Simulation summary

Ni2TiAl (Fm-3m) by B3LYP → cell length a 5.897 Å [measured: a = 5.87 Å]
VNa3B6O13 (P2_12_12_1) by r²SCANh → cell length a 7.643 Å, b 10.162 Å, c-axis lattice parameter 12.441 Å [measured: a = 7.736, b = 10.188, c = 12.57 Å (273 K, diffraction, on the paper's own axes)]
B27 FeB by MS2 → cell length a 5.413 Å, b 2.943 Å, c-axis lattice parameter 3.978 Å [measured: a = 5.51, b = 2.95, c = 4.06 Å (powder, room-temperature XRD, on the paper's own axes)]
hexagonal La2O3 (P-3m1) by vdW-DF3-opt2 → cell length a 3.924 Å, c-axis lattice parameter 6.078 Å [measured: a = 3.938, c = 6.136 Å (hexagonal, precipitate in Ti alloy)]
C-type Y2O3 by revTPSS → cell length a 10.628 Å [measured: a = 10.596 Å (diffraction)]
α-SnS (Pnma) by AM05 → cell length a 11.121 Å, b 3.977 Å, c-axis lattice parameter 4.305 Å [measured: a = 11.201, b = 3.988, c = 4.332 Å (powder XRD, on the paper's own axes)]
HgYCsSe3 (Cmcm) by rVV10 → cell length a 4.304 Å, b 15.874 Å, c-axis lattice parameter 11.187 Å [measured: a = 4.223, b = 15.839, c = 10.997 Å (153 K, diffraction, on the paper's own axes)]
rutile GeO2 (P4_2/mnm) by revPBE → cell length a 4.523 Å, c-axis lattice parameter 2.912 Å [measured: a = 4.407, c = 2.862 Å (diffraction)]